Calculated properties

Formula; Space group; Case; Functional; Remark; Result; experiment
shandite-type Ni₃S₂Sn₂; R3̄m, #166; -; PBE; -; formation energy -0.4 eV per atom; -
CsCl-type CaTl; Pm3̄m, #221; -; PBEsol; -; formation energy -0.5 eV per atom; formation enthalpy = -39 kcal/mol (CsCl type, 298 K)
tetragonal niobium zirconium oxide NbZr₃O₈; I4/mmm, #139; pressurized to 1.5 GPa; PBE; -; density of states within about 0.4 eV of the Fermi level 0.337 states/eV per atom; -
tetragonal Bi₂O₈PV; I4̄, #82; -; PBEsol; -; formation energy -2.0 eV per atom; -
orthorhombic GeO₈Zr₃; Immm, #71; -; PBE; -; formation energy -2.9 eV per atom; -
2H-CuInO2; P63/mmc; +3% uniaxial strain along [0001], other dimensions held; PBEsol; -; "mean distance to the nearest neighbour 1.950 Å; shortest distance from O to its first shell of neighbours 1.863 Å; longest distance from O to its first shell of neighbours 1.863 Å"; -
monoclinic AsAu₂BiO₈; C2, #5; -; PBEsol+D3(BJ); -; hole mass (harmonic mean over directions) 4.210 m_e; -
Ga2AlN3; Imm2; -1% uniaxial strain along [010]; r²SCAN; -; "hole mass (harmonic mean over directions) 0.529 m_e; energy relative to the unstrained cell 1.088 meV/atom; uniaxial stress, positive in tension -3.171 GPa"; -
Pb4C3Ge; Amm2; -; PBEsol; -; volume 22 Å³ per atom; -
Pb6SnSe7; I4/mmm; -; PBE; without LO-TO splitting; highest zone-center phonon 143 cm⁻¹; -
tetragonal calcium ruthenium niobium oxide Ca₂RuNbO₆; P4/mmm, #123; -; PBE; -; formation energy -2.3 eV per atom; -
orthorhombic thulium cobalt nickel carbide Tm₃Co₂Ni₂C₇; Cmcm, #63; -; PBE; -; "lattice constant a 3.623 Å; lattice constant b 18.17 Å; lattice constant c 8.449 Å"; -
In2SeS; -; sheet; LDA; -; theoretical smallest direct gap 1.855 eV; -
orthorhombic magnesium tin phosphide MgSnP₂; Ima2, #46; -; r²SCAN; doubtful: it includes the strain energy of another functional's geometry; formation energy 0.0 eV per atom; -
orthorhombic Ge₃Si₂Sn; Imm2, #44; under biaxial strain of +1.2% in the (001) plane; PBEsol; -; lowest optical phonon at the zone centre (negative if imaginary) 63.85 cm⁻¹; -
Hf2TiO6; Immm; at 8 GPa; PBEsol; -; volume 10 Å³ per atom; -
monoclinic iron chloride FeCl₂; C2/m, #12; under biaxial strain of -3% in the (001) plane; rev-vdW-DF2; not the ground state; volume 20 Å³ per atom; unstrained FeCl2 (R-3m): volume = 21.91 Å³/atom (diffraction)
CoSb6Se2; P-62m; on the lattice of CoSb6Te2; AM05; -; density of states at the Fermi level 0.615 states/eV per atom; -
BaGdSi4; Immm; -1% biaxial strain in the (010) plane; PBEsol; -; "lattice constant a 3.871 Å; lattice constant b 7.467 Å; lattice constant c 8.923 Å; density 5.240 g/cm³; mean distance to the nearest neighbour 2.636 Å; shortest distance from Gd to its first shell of neighbours 3.075 Å"; -
BaZnOSe; Pm; -3% biaxial strain in the (001) plane; PBE; doubtful; "hole mass (harmonic mean over directions) 0.583 m_e; energy relative to the unstrained cell 8.447 meV/atom"; -
tetragonal GeO₂Pb; P4/nmm, #129; -; rev-vdW-DF2; -; formation energy -1.2 eV per atom; -
Cu2Sc2S3Se; C2; at 0.5 GPa; PET-MAD-S 1.6 (machine-learned potential); -; volume 21 Å³ per atom; -
tetragonal cesium lead iodide CsPb₂I₅; I4/mcm, #140; -; PET-OMat-S (machine-learned potential); -; volume 44 Å³ per atom; -
trigonal Ge₂PbSi; P3m1, #156; lattice parameters set to SnSiGe₂ values; r²SCAN; -; "density of states at the Fermi level 0.170 states/eV per atom; mean Fermi velocity 3.869 10⁵ m/s"; -
monoclinic lithium iron oxide LiFeO₂; C2/m, #12; -; PBEsol; -; largest spin moment on one atom 2.376 μB; LiFeO2 (tetragonal, I41/amd): ordered moment = 4.5 μB (for Fe, 77 K)
monoclinic C₂NbSi; Pm, #6; under biaxial strain of +1.2% in the (001) plane; PBEsol; -; "density of states within about 0.4 eV of the Fermi level 0.316 states/eV per atom; energy relative to the unstrained cell 3.028 meV/atom; mean in-plane stress, positive in tension 3.859 GPa"; -
Co3Ag3Al2; Fmmm; -; MACE-MPA-0 (machine-learned potential); -; bulk modulus 126 GPa; -
α-BeCl₂; -; under uniaxial strain of +3% in the [001] direction; rev-vdW-DF2; -; volume 22 Å³ per atom; unstrained BeCl2 (Ibam): volume = 22.58 Å³/atom (diffraction)
tetragonal praseodymium palladium antimonide PrPd₂Sb₂; I4/mmm, #139; lattice parameters set to PrNi₂Sb₂ values; PBE; -; magnetic moment 0.5 μB per atom; -
cubic Laves phase Al₂La; -; -; PET-OMAD-S (machine-learned potential); -; volume 22 Å³ per atom; -
orthorhombic scandium calcium tantalum oxide ScCa₂TaO₆; Pmm2, #25; -; LAK; doubtful; hole mass (harmonic mean over directions) 1.614 m_e; -
SnSi2O6; C222; -; MACE-MPA-0 (machine-learned potential); -; volume 16 Å³ per atom; -